Calculated properties

Compound	Symmetry	System	Theory	Remark	Average electron effective mass [mₑ]	experiment
1T-hafnium diselenide	P-3m1	+3.6% shear, axes [11-20] and [0001]	r2SCAN+rVV10	doubtful	0.43	-
Cu4In3GaO8	P2/m	-	PBE	doubtful: the gap is so narrow that the bands may be inverted	0.48	-
rock-salt lithium chloride	Fm-3m	(110) biaxial strain, ε∥ = +2.4%, ε⊥ = 0	PBE	-	0.47	-
tetragonal silica (SiO2)	I-4m2	-	PBEsol	-	0.63	SiO2 (amorphous): electron mass 0.5 m_e (film, tunnelling effective mass, thermally grown thin oxide, Fowler-Nordheim tunnelling)
tetragonal lutetium hafnium tantalum oxide (LuHf2TaO8)	I-4	-	r2SCAN	-	1.89	-
wurtzite BP	P63mc	-	GFN1-xTB (tight binding)	-	0.55	BP (zincblende, F-43m): electron mass 0.67 m_e (300 K)
rhombohedral Bi2Sb2Se3Te3	R3m	-2% [1-100] uniaxial strain	PBE+D3	doubtful: the gap is so narrow that the bands may be inverted	0.18	-
monoclinic ScInSi2O7	C2	-	LDA	-	0.53	-
cubic GeC7	P-43m	-	LDA	-	0.44	-
rutile germanium dioxide	-	(001) biaxial strain, ε∥ = -3%, ε⊥ = 0	PBE	-	0.24	-
orthorhombic B4N3P	Amm2	-	r2SCAN+rVV10	doubtful	0.72	-
cubic cadmium gallate (CdGa2O4)	Fd-3m	keeping the CdIn2O4 lattice	LDA	-	0.07	-
tetragonal AgLi3H8N4	I-4	+3% (001) biaxial strain	revTPSS	-	0.50	-
ZnSO4	F-43m	at 4.5 GPa	PBEsol	-	0.52	-
CdGeN2	P21/c	-	PBEsol	-	0.10	-
wurtzite indium phosphide	-	-	PBEsol	-	0.05	InP (P63mc): electron mass 0.078 m_e (nanostructure, along c, magneto-photoluminescence up to 29 T)
monoclinic GeSiS2Se2	C2	-0.5% [001] uniaxial strain	LDA	-	0.47	-
orthorhombic hafnium oxide (HfO2)	Pca2_1	+2% (001) biaxial strain	PBE	doubtful: the result may have an error that comes from the set-up or the analysis	1.94	-
monoclinic SnSiO4	P2_1	keeping the GeSiO4 lattice	PBE	-	0.52	-
ScTaO4	P-4m2	on the lattice of YTaO4	PBEsol	doubtful	0.66	-
orthorhombic calcium lead zirconium oxide (CaPbZr2O6)	Pmm2	-	WC	doubtful	0.90	-
monoclinic H4MnO2Br2	C2/m	+3% [010] uniaxial strain	r2SCAN	not the ground state; doubtful	1.93	-
monoclinic indium gallium nitride (InGa3N4)	Cm	+1% (100) biaxial strain	PBE	-	0.10	-
monoclinic gallium aluminum oxide (Ga3AlO6)	Cm	-	GLLB-SC	-	0.32	-